Al2PSb [P-4m2], -2% biaxial strain in the (110) plane; PBEsol on HSE06 bands + SOC (remark: doubtful); mean in-plane hole mobility at room temperature (plane of strain): 798.6 cm2/V·s
In4AlAs5 [Imm2, #44]; SevenNet-l3i5 (machine-learned potential) (remark: without LO-TO splitting); highest-frequency Γ mode without LO–TO splitting: 322 cm-1
Pd4PtAg4 [I4/mmm, #139]; DFT-PBEsol; average DOS within approximately ±0.4 eV of the Fermi level: 0.684 states/eV per atom; modulus of rigidity (Hill average): 56.19 GPa; Young's modulus E in the Hill approximation: 151.9 GPa; elastic constant C11: 252.2 GPa; elastic constant C12: 104.7 GPa; elastic constant C13: 151.6 GPa
TiB3N4 [Pm, #6]; PET-OMAD-S (machine-learned potential); E_form: -1.10 eV/atom
BaBiAsO6 [P312, #149]; DFT-PBEsol; static dielectric constant: 12.6
Nb4TaMo3 [P4/mmm]; PET-MAD-S 1.6 (machine-learned potential); volume per atom: 17.2 Å³ per atom
BaNb2O6 [Pbam, #55]; PBE0-1/3; volume per atom: 13.7 Å³ per atom [experimental value: BaNb2O6 (P21/c): volume 13.86 Å³/atom (diffraction)]
Sr2Ca2Zn2P2BiSb [Cm, #8]; DFT-r2SCAN; E_form: -1.02 eV/atom
Ta2Al3 [C2/m, #12]; DFT-HSE06; E_form: -0.31 eV/atom [experimental value: Ta2Al3 (phase not stated): formation enthalpy -94.6 kJ/mol, or -0.196 eV/atom (298 K, Knudsen effusion mass spectrometry)]
MgCd2Hg2Se5 [I-4m2, #119]; HISS (remark: without LO-TO splitting); highest-frequency Γ mode without LO–TO splitting: 303 cm-1
AlBN2 [Cm, #8], +0.5% (100) biaxial strain; r2SCAN+rVV10; longest B–X distance (X = first-shell neighbor): 1.515 Å; out-of-plane strain normal to (100): -0.383 %
MnTe [Cmc21, #36], (100)-plane biaxial strain: +2.4%, cell clamped out of plane; DFT-r2SCAN; net spin moment: 0.00 Bohr magnetons per atom
BaPdTe [I41md, #109]; DFT-PBEsol; modulus of rigidity (Hill average): 25.17 GPa; Young's modulus E in the Hill approximation: 66.29 GPa; elastic constant C11: 93.75 GPa; elastic constant C12: 33.31 GPa; elastic constant C13: 44.44 GPa
MgSc2Hf [Cmmm, #65]; optB86b-vdW; calculated band-gap energy: 0.00 eV
ScYN2 [Pmmn, #59], at the lattice parameters of ScInN2; revPBE0+SOC; calculated band-gap energy: 1.43 eV
TaMo3 [Immm, #71]; DFT-PBEsol; average DOS within approximately ±0.2 eV of the Fermi level: 0.469 states/eV per atom; Fermi velocity averaged over the Fermi surface: 7.449 10⁵ m/s